DFT results

Crystal, Space group, Case, Functional, Remark, Result, experiment
BaTeO4, P21/c, -, HSE06, -, a 5.965 angstrom; b-axis lattice constant 5.058 angstrom; unit-cell parameter c 14.72 angstrom, "a = 5.908, b = 5.019 Å (single crystal, 295 K, single-crystal X-ray diffraction, on the paper's own axes)"
Nb5W2Mo5, C2/m, "V substituting for Nb (next to 6 Mo, 6 Nb and 2 W), 1 in 15", r2SCAN, -, a 9.618 angstrom; b-axis lattice constant 4.514 angstrom; unit-cell parameter c 9.640 angstrom; average distance from the dopant site to its 14 nearest neighbors 2.945 angstrom; atomic volume change ΔΩ/Ω0 -0.740 %, -
AlZnPdRh, P4mm, "Ag_Rh, substituted fraction x = 1/8", r2SCAN+SOC, doubtful: it relaxed to a cell whose proportions differ from the given one's by over 8%, DOS near EF (about ±0.4 eV) 0.298 states/eV per atom, -
WNb2S5Se, Cm, "freestanding sheet, 1 layer thick", r2SCAN, -, DOS near EF (about ±0.2 eV) 0.625 states/eV per atom, -
Hf3Se (100) surface, I-4, 10.8 Å thick film, PBEsol, -, DOS near EF (about ±0.2 eV) 0.926 states/eV per atom, -
CuTiGeSi, P4/nmm, "V_Si^0, simulation box of 32 atoms", PBEsol, -, DOS near EF (about ±0.4 eV) 0.486 states/eV per atom, -
Au2InSb, Pm, "In_Au^0 (next to 2 Au, 2 In and 4 Sb), simulation box of 32 atoms", PBEsol, -, DOS near EF (about ±0.4 eV) 0.365 states/eV per atom, -
ordered Y3Ag2Al0.5Ga0.5, C2/m, -, optB88-vdW, -, DOS near EF (about ±0.4 eV) 0.884 states/eV per atom, -
rhombohedral beta-CuCNS, -, "Cd_Cu, doped with 25% cadmium", PBEsol, doubtful, net μ_spin per cell 0.422 μB; highest spin moment of any atom 0.061 μB, -
MnSrCs2Br6, P-3m1, "V_Cs^0, simulation box of 30 atoms", HSE06, -, computed largest Eg near the Fermi energy 3.938 eV; computed occupied-unoccupied gap 0.000 eV; net μ_spin per cell 14 μB; highest spin moment of any atom 4.523 μB, -
InAuHf, P-6m2, "Ni_Au, substituted fraction x = 1/12", r2SCAN, -, average distance from the dopant site to its 3 nearest neighbors 2.554 angstrom, -
ordered LaIr2In0.5Ga1.5, P-4m2, -, WC, -, ΔEf -0.63 eV per atom, -
Hf4Se (100) surface, I-42d, 4.1 Å thick film, HSE06, doubtful: it includes the strain energy of another functional's geometry, surface energy γ 1.84 J m-2, -
PbSnTe2, R-3m, -, MVS, -, computed smallest valence-to-conduction band gap at the same k-point 0.772 eV, -
InLaF6, Fm-3m, "La_i^0, 32-atom host supercell, chemical potentials taken from the elemental phases", LDA, doubtful: it includes the strain energy of another functional's geometry, ΔEf -1.64 eV, -
CuNi (10-11) surface, R-3m, 8.5 Å thick film, PBEsol, -, E_vac − EF 4.92 eV, -
InAl2As3, Cc, "Ga substituting for In, 1 in 8", MS-B86bl, doubtful: it includes the strain energy of another functional's geometry, ΔE_sub -0.15 eV, -
Ti2Ir3Rh3, P-6m2, "Mn substituting for Ti (site 2 of 2), 1 in 6", r2SCAN, -, ΔE_sub 1.89 eV, -
Ru6V5Mg, -, "(001) thin film, t_film ≈ 13 Å, surface ∥ parent {110}_cubic", PBEsol, -, DOS near EF (about ±0.2 eV) 0.913 states/eV per atom, -
ordered ZnAl0.5In0.5NO, Pc, -, PBEsol, -, cell volume per atom 12.3 Å³ per atom, -
CuAgY (110) surface, I4mm, 12.5 Å thick film, HSE06, doubtful: it includes the strain energy of another functional's geometry, surface energy γ 1.02 J m-2, -
Co4NiCu, R3, "neutral C interstitial, 24-atom cell", r2SCAN, -, maximum host-atom displacement 0.128 angstrom, -
CuAg4 (10-11) surface, R-3m, 9.8 Å thick film, HSE06, -, DOS near EF (about ±0.2 eV) 0.264 states/eV per atom, -
LaBiO3, Pnma, "(100) surface, 6.5 Å film", BEEF-vdW, doubtful: it includes the strain energy of another functional's geometry, surface energy γ 0.72 J m-2, -